Simulation summary

compound & space group & case & functional & remark & result & measured \\
\hline
orthorhombic Al$_{2}$Se$_{2}$ClBr & Pmm2, No. 25 & (001) plane strained biaxially by +2.4% & PBE+D3(BJ) & - & E(ε) − E(0) 9.792 meV atom⁻¹; average in-plane stress (σ$_{xx}$ + σ$_{yy}$)/2 (tensile > 0) 2.884 GPa & - \\
trigonal PtHfS$_{2}$Se$_{2}$ & P3m1, No. 156 & - & PBE0@PBE & - & calculated bandgap energy 1.64 eV & - \\
trigonal yttrium indium nitride (Y$_{2}$InN$_{3}$) & P$\bar{3}$m1, No. 164 & fixed Sc$_{2}$InN$_{3}$ cell & PET-OMat-S (machine-learned potential) & - & second-order elastic constant C$_{44}$ 151.6 GPa; Poisson's ratio (Voigt–Reuss–Hill average) 0.304; longitudinal sound velocity v$_{l}$ (polycrystalline) 7.881 km/s; polycrystalline transverse sound velocity 4.181 km/s; Debye characteristic temperature from elastic data 607.2 K & - \\
triclinic hafnium zirconium selenide (HfZr$_{3}$Se$_{8}$) & P1, No. 1 & - & MACE-MPA-0 (machine-learned potential) & - & volume 23.4 Å³/atom & - \\
monoclinic tin germanide (SnGe) & P2/c, No. 13 & - & DFT (PBE) & - & volume 23.9 Å³/atom & - \\
hexagonal mercury zinc telluride (HgZnTe$_{2}$) & P6$_{3}$mc, No. 186 & - & r2SCAN meta-GGA & - & second-order elastic constant C$_{33}$ 82.70 GPa; second-order elastic constant C$_{44}$ 15.84 GPa; Poisson's ratio (Voigt–Reuss–Hill average) 0.320; longitudinal sound velocity v$_{l}$ (polycrystalline) 3.164 km/s; polycrystalline transverse sound velocity 1.629 km/s; Debye characteristic temperature from elastic data 171.2 K & - \\
hexagonal MoSbBr & P$\bar{6}$m2, No. 187 & - & PBE+D3(BJ) & - & ρ$_{calc}$ 7.629 g/cm^3; nearest-neighbor distance averaged over all atoms 2.717 Å; lattice parameter a 3.239 Å; lattice parameter c 14.26 Å; ⟨d⟩ from the Sb site to its 3 NNs 2.784 Å & - \\
spinel Al$_{2}$MgS$_{4}$ & - & - & HSE06@PBE & - & calculated bandgap energy 3.47 eV & Al2MgS4 (Pnma): optical gap = 4.33 eV (at 13 K, by optical absorption, on a single crystal) \\
orthorhombic Ga$_{2}$In$_{2}$Se$_{3}$Te & Fmm2, No. 42 & [010], [001] shear strain component = +3.6% & optB86b-vdW & - & calculated bandgap energy 0.00 eV & - \\
monoclinic InSe & C2/m & - & PBE+D3(BJ) & - & lowest zone-center optical phonon frequency (negative if imaginary) 51.65 cm^-1 & - \\
monoclinic hafnium zirconium tungsten carbide (Hf$_{2}$ZrWC$_{4}$) & C2/m, No. 12 & - & r2SCAN meta-GGA & - & volume 11.9 Å³/atom & - \\
cubic perovskite CdKF$_{3}$ & - & - & WC & doubtful & harmonic mean of the directional hole effective masses 1.046 m_0 & - \\
tetragonal barium zirconium titanium oxide (Ba$_{2}$ZrTiO$_{6}$) & P4mm, No. 99 & +2% [100] uniaxial strain, lateral dimensions fixed & DFT-LDA & without LO-TO splitting & highest optical phonon frequency at Γ 743 cm^-1 & - \\
monoclinic lutetium yttrium tantalum oxide (LuYTa$_{2}$O$_{8}$) & C2, No. 5 & - & revPBE & doubtful & electron effective mass 1.44 m_0 & - \\
tetragonal rhenium iron boride (Re$_{2}$FeB$_{2}$) & P4/mbm, No. 127 & - & DFT (PBEsol) & - & E$_{form}$ -0.29 eV per atom & - \\
tetragonal lead hafnium zirconium oxide (Pb$_{2}$HfZrO$_{6}$) & I4mm, No. 107 & (110) plane strained biaxially by -2% & DFT (PBEsol) & - & electron effective mass 0.30 m_0 & - \\
orthorhombic niobium tantalum silicide (NbTaSi$_{2}$) & Pmmm, No. 47 & - & LAK & - & E$_{form}$ -0.22 eV per atom & - \\
orthorhombic silver copper oxide (AgCuO) & Cmme, No. 67 & - & DFT (PBE) & - & lattice parameter a 6.065 Å; b 7.430 Å; lattice parameter c 4.217 Å; ρ$_{calc}$ 6.550 g/cm^3; nearest-neighbor distance averaged over all atoms 1.939 Å & - \\
monoclinic Al$_{2}$Ga$_{4}$InYN$_{8}$ & Pm, No. 6 & - & DFT (PBEsol) & - & electron effective mass 0.19 m_0 & - \\
triclinic SnHfMg$_{4}$Si$_{2}$N$_{8}$ & P1, No. 1 & - & revTPSS & - & electron effective mass 0.31 m_0 & - \\
orthorhombic PdCs$_{2}$Br$_{3}$Cl & Amm2, No. 38 & - & DFT (PBEsol) & doubtful & electron effective mass 1.06 m_0 & - \\
Ge3Sn2SiN8 & Pm & - & HSE06@PBE & - & calculated minimum vertical band gap 2.831 eV & - \\
Hf2CN & C2/m & P-3m1 order & r2SCAN meta-GGA & - & N(E) within ~0.4 eV of E$_{F}$ 0.270 states/eV per atom & - \\
WMo2Si6 & C222 & +1% biaxial strain in the (010) plane, other dimensions held & PET-OMat-S (machine-learned potential) & - & E(ε) − E(0) 4.147 meV atom⁻¹; average in-plane stress (σ$_{xx}$ + σ$_{yy}$)/2 (tensile > 0) 4.813 GPa & - \\